crystal  space group  system  functional  V/N [Å³ per atom]  measured
monoclinic In2ScAg3Se6  C2/m  -  r²SCAN+SOC  27  -
orthorhombic AlIn4As3Sb2  Imm2  -  HSE06  30  -
LiNbO3-type TaLiO3  -  uniaxial strain ∥ [0001]: +1.5%  MS1  11  unstrained TaLiO3 (R3c): volume 10.57 Å³/atom (293 K, diffraction)
orthorhombic Ga2SrO4  Pnma  -  r²SCAN+D3(BJ)-ATM  11  Ga2SrO4 (P21/c): volume 14.42 Å³/atom (diffraction)
monoclinic NbTaAsSb  Pc  -  HISS  19  -
trigonal Rb2FrBr3  P-3m1  -  PBEsol  43  -
cubic In2PdLi  Fm-3m  -  LDA  17  -
WO3  P21/c  -  r²SCAN+SOC  13  WO3 (P4/nmm): volume 13.83 Å³/atom (diffraction)
rhombohedral Hf3S2SeTe3  R3  -3% biaxial strain parallel to (0001)  rVV10  26  -
cubic Ti3HfC4  Pm-3m  -  PET-OMat-S (machine-learned potential)  11  -
KSbS2  C2/c  -  r²SCAN  30  -
cubic TiNa3KS4  P-43m  -  HSE06  32  -
monoclinic Zn3Mg3S2Se4  Cm  uniaxial strain ∥ [010]: -1%  MACE-MPA-0 (machine-learned potential)  24  -
trigonal SnNbS2Se2  P-3m1  -1.2% biaxial strain parallel to (0001)  HSE06+D3(BJ)  21  -
rhombohedral PtSn3S7Te  R3m  -  r²SCAN+rVV10  24  -
cubic HfZn6O8  Fm-3m  -  r²SCAN  11  -
GaAl2PAs2  P3m1  -  PET-OMAD-S (machine-learned potential)  22  -
GaAlN2  R-3m  at 16 GPa  SevenNet-l3i5 (machine-learned potential)  9  -
GeO2  Fddd  -  PBEsol  11  GeO2 (P42/mnm): volume 9.22 Å³/atom (diffraction)
orthorhombic PtSrGe3  Fmm2  -  SevenNet-l3i5 (machine-learned potential)  21  -
trigonal GeSiCSn  P3m1  -  PBEsol  18  -
orthorhombic GaAlCaSe4  Ama2  -  r²SCAN  25  -
trigonal Al3CuTi4  P3m1  -  HSE06  16  -
rhombohedral In2S3  R-3c  +0.5% biaxial strain parallel to (10-10)  r²SCAN+D4  22  unstrained In2S3 (R-3c): volume 21.83 Å³/atom (diffraction)